With PBE+D3(BJ), we obtain for hexagonal YNbAs2Cl2 (space group P-6m2) (on the lattice of BiNbAs2Cl2) a mean NN distance of 2.767 Å and an average distance from the Y site to its 12 nearest neighbors of 3.076 Å. Calculations on HfTi3O8 (space group C222) (+3% biaxial strain in the (100) plane) with GFN1-xTB (tight binding) yield a volume of 11 A^3/atom. With r²SCAN+rVV10, we obtain for tetragonal Sn2Al (space group I4/mmm) (-1.5% uniaxial strain along [110]) a density of states within about 0.2 eV of the Fermi energy of 0.526 states/eV per atom. Calculations on Nb3TiSe8 (space group C2/m) with LDA yield a density of states within about 0.4 eV of the Fermi energy of 0.644 states/eV per atom. Calculations on ZrGeO4 (space group P4/nbm) with LDA (remark: doubtful) yield an orientationally averaged effective hole mass (harmonic average) of 2.043 mₑ. With PBEsol, we obtain for trigonal Pt2Al3 (space group P-3m1) a mass per unit volume of 9.862 g/cm³, a mean NN distance of 2.514 Å, a lattice parameter a of 4.202 Å, a length of lattice vector c of 5.187 Å and an average distance from the Pt site to its 11 nearest neighbors of 2.696 Å. Measurements on it find a = 4.207, c = 5.173 Å (Ni2Al3 type, powder XRD with LaB6 standard). Measurements on Pt2Al3 (phase not stated) find a density of 9.862 g/cm³ (phase stable below 1794 K, X-ray). With RPBE, we obtain for monoclinic MoRuPt4Si6 (space group Pm) (+2.25% shear strain between [010] and [001]) a computed energy band gap of 0.0 eV. With PBE, we obtain for trigonal HgZn3S4 (space group P3m1) (-1.5% biaxial strain in the (0001) plane) a lattice parameter a of 3.869 Å, a length of lattice vector c of 13.15 Å, a mass per unit volume of 5.114 g/cm³, a mean NN distance of 2.374 Å, a distance from mercury to the closest atom in its first coordination shell of 2.534 Å and a distance from Hg to its farthest first-shell neighbor of 2.538 Å. With HSE06@PBE, we obtain for hexagonal WSeTe (space group P6_3mc) (+1% uniaxial strain along [11-20]) a computed energy band gap of 1.0 eV. With SevenNet-0 (machine-learned potential), we obtain for Co4HfZrNi4 (space group Cmmm) (remark: without LO-TO splitting) a top zone-centre optical mode of 365 cm⁻¹. Calculations on trigonal ZrSn4S10 (space group P-3m1) (+0.8% biaxial strain in the (0001) plane) with vdW-DF yield a strain energy of 1.222 meV atom⁻¹ and a direction-averaged in-plane stress σip (positive for tension) of 0.936 GPa. With SevenNet-0 (machine-learned potential), we obtain for hexagonal Ti3Pb (space group P6_3/mmc) (+1.2% biaxial strain in the (0001) plane) a strain energy of 2.023 meV atom⁻¹ and a direction-averaged in-plane stress σip (positive for tension) of 1.393 GPa. With rev-vdW-DF2, we obtain for Ge2Ti2Te5 (space group P-3m1) a formation energy per atom of -0.3 eV per atom. With PBE, we obtain for trigonal CdCo3O4 (space group P3m1) (remark: not the ground state) a volume of 13 A^3/atom. Calculations on MnP-type PdGe (space group Pnma) with PBEsol yield a volume of 16 A^3/atom. Measurements on it find a volume of 15.75 Å³/atom (diffraction). Calculations on trigonal PbSi5C4Ge2 (space group P3m1) with r2SCAN yield a density of states within about 0.4 eV of the Fermi energy of 0.213 states/eV per atom. Calculations on ZnCr2O4 (space group I41/amd) with r2SCAN yield a shear sound speed (polycrystalline) of 3.794 km/s and an elastic-constant Debye temperature TD of 582.6 K. With PBEsol, we obtain for cubic AgMnF4 (space group P-43m) a net spin moment of 0.0 μB/atom. With LDA, we obtain for orthorhombic CdGeO2Br2 (space group Pmm2) (remark: doubtful) a density of states within about 0.2 eV of the Fermi energy of 0.036 states/eV per atom. With PBEsol, we obtain for tetragonal Mg2BiVN4 (space group I-4m2) a volume of 11 A^3/atom. Calculations on orthorhombic KLiTa2O6 (space group Pmm2) (-1.6% uniaxial strain along [010]) with PBE yield a volume of 13 A^3/atom. With r2SCAN, we obtain for c-Zr3N4 (space group I-43d) a softest optical mode frequency at q = 0 (negative if unstable) of 127.3 cm⁻¹. Calculations on Fe6CoPt (space group P4/mmm) (+0.5% biaxial strain in the (001) plane) with PBEsol yield a net spin moment of 2.3 μB/atom. Calculations on LuF3 (space group P-3c1) (+3.6% uniaxial strain along [0001]) with PBE+D3 (remark: doubtful) yield an orientationally averaged effective hole mass (harmonic average) of 3.345 mₑ.